Formula & Symmetry & System & experiment & Functional & Remark & Result \\
\hline
monoclinic Ir1 V11 & C2/m & neutral vanadium vacancy defect (site 2 of 5), supercell size: 24 atoms, chemical potential limit: V-rich & - & HSE06 & doubtful: it includes the strain energy of another functional's geometry & formation energy 3.2 eV \\
tetragonal Hf3 O8 Zr1 & P$\bar{4}$2m & neutral native hafnium interstitial, 24-atom host supercell, chemical potentials taken from the elemental phases & - & SevenNet-0 (machine-learned potential) & - & formation energy 4.9 eV \\
orthorhombic Au2 In1 Mg3 & Pmc2$_{1}$ & neutral indium vacancy defect, 24 atoms per supercell & - & v2-sregTM & - & density of states within about 0.4 eV of the Fermi level 0.337 states/eV per atom \\
monoclinic Ag1 Ni1 Zn4 & C2/m & (100)-oriented surface, 12.9 Å slab & - & HSE06 & doubtful: it includes the strain energy of another functional's geometry & surface energy 0.9 J/m² \\
tetragonal C4 Cd1 Hg1 N4 S4 & I$\bar{4}$ & substitutional phosphorus on the sulfur site, P doping level: 8.33% & undoped C4 Cd1 Hg1 N4 S4 (I-4): band gap = 3.27 eV & HSE06 & doubtful & calculated widest gap near the Fermi level 1.854 eV \\
orthorhombic O8 Ti1 V1 W2 & Pmm2 & - & - & WC & - & density of states within about 0.4 eV of the Fermi level 0.505 states/eV per atom; spin polarisation near the Fermi level 19.80 %; largest spin moment on one atom 2.103 μB \\
orthorhombic S1 Se1 Te1 Zn3 & Imm2 & (100)-oriented surface, 6.0 Å slab & - & HSE06 & - & surface energy 0.4 J/m² \\
orthorhombic SiSe$_{2}$ & - & substitutional antimony on the silicon site, site fraction 1/16 & undoped SiSe2 (phase not stated): band gap = 2.4 eV & N12 & - & calculated widest gap near the Fermi level 1.282 eV; calculated gap between filled and empty levels 0.167 eV \\
rhombohedral Cd7 Hg1 S7 Se1 & R3m & - & - & HSE06 & - & lattice constant a 4.188 Å; lattice constant c 82.08 Å \\
monoclinic P1 Pt6 Y2 & C2/m & - & - & HSE06 & - & bulk modulus 179 GPa \\
orthorhombic Ir1 O4 Ru1 & Cmmm & (010)-oriented surface, 9.5 Å slab & - & PBEsol & - & work function 5.8 eV \\
rhombohedral Be1 Te5 Zn4 & R3m & - & - & HSE06 & - & calculated widest gap near the Fermi level 2.526 eV; calculated gap between filled and empty levels 2.526 eV \\
triclinic Ag1 Ni1 Sr3 & P$\bar{1}$ & neutral native silver interstitial, 30-atom host supercell, chemical potentials taken from the elemental phases & - & PBEsol & - & formation energy 0.3 eV \\
Ba4PtAg2 & P-1 & neutral Ag-on-Pt antisite, 35-atom cell, from the pure elements & - & PBEsol & - & formation energy 1.4 eV \\
orthorhombic Br1 Ga1 S1 & Pmn2$_{1}$ & substitutional lead on the gallium site, site fraction 1/8 & - & HSE06+D3 & - & calculated widest gap near the Fermi level 2.093 eV; calculated gap between filled and empty levels 0.870 eV; net spin moment of the cell 1 μB; largest spin moment on one atom 0.294 μB \\
rhombohedral Ga1 In1 S1 Te1 & R3m & 2D form, 1 layer thick & - & LDA & doubtful & electron affinity 4.8 eV \\
tetragonal Fe1 Ga1 Nb1 Ni1 & I$\bar{4}$m2 & - & - & PBEsol & without LO-TO splitting & highest zone-center phonon 266 cm⁻¹ \\
rhombohedral F6 Ga1 Ru1 & R$\bar{3}$ & neutral native fluorine interstitial, 32 atoms per supercell & - & r2SCAN & - & net spin moment of the cell 3 μB; largest spin moment on one atom 0.733 μB \\
hexagonal Mg1 N1 Y2 & P6$_{3}$/mmc & substitutional cadmium on the magnesium site, site fraction 1/8 & - & HSE06 & - & density of states within about 0.4 eV of the Fermi level 0.716 states/eV per atom \\
MgAuIn & - & (110) film, about 9 Å thick & - & r2SCAN & - & density of states within about 0.2 eV of the Fermi level 0.358 states/eV per atom \\
rhombohedral Al1 Co1 Cu2 & R3m & - & - & r2SCAN & - & magnetic moment 0.3 μB per atom \\
rhombohedral Pb1 Se2 Sn1 & R$\bar{3}$m & (11$\bar{2}$0)-oriented surface, 6.4 Å slab & - & LDA & doubtful: it includes the strain energy of another functional's geometry & surface energy 0.6 J/m² \\
V2AgO6 & P-1 & neutral V-on-Ag antisite, 36-atom cell & - & LDA & - & net spin moment of the cell 0.000 μB; largest spin moment on one atom 0.000 μB \\
anti-ReO3-type Na$_{3}$N & - & - & - & HSE06 & - & density of states within about 0.4 eV of the Fermi level 0.594 states/eV per atom \\
NaNbRhIn & F-43m & - & - & r2SCAN & doubtful & hole mass (harmonic mean over directions) 0.359 m_e \\
YTl2InBr6 & R3 & Cd substituting for Tl (site 2 of 2), 1 in 6 & - & DSH & - & calculated gap between filled and empty levels 1.916 eV; net spin moment of the cell 1 μB; largest spin moment on one atom 0.382 μB \\
tetragonal In6 Rh1 & P4/mmm & - & - & LDA & - & formation energy -0.1 eV per atom \\
monoclinic C1 Na2 S3 & C2/c & substitutional magnesium on the sodium site, site fraction 1/12 & - & r²SCAN+D3(BJ)-ATM & - & substitution energy 0.4 eV \\
trigonal S3 Se1 V1 W1 & P3m1 & - & - & r²SCAN+D3(BJ) & - & lattice constant a 3.202 Å; lattice constant c 24.75 Å \\
TaCoNi2 & - & (100) film, about 7 Å thick & - & HSE06 & - & density of states within about 0.2 eV of the Fermi level 0.555 states/eV per atom \\
orthorhombic B6 Ni1 Ta8 & Amm2 & intermediate pair configuration & - & HSE06 & - & density of states within about 0.4 eV of the Fermi level 0.387 states/eV per atom \\
hexagonal Nb1 Se2 & P6$_{3}$/mmc & substitutional tin on the niobium site (site 2 of 2), site fraction 1/12 & - & rev-vdW-DF2 & - & density of states within about 0.4 eV of the Fermi level 0.597 states/eV per atom \\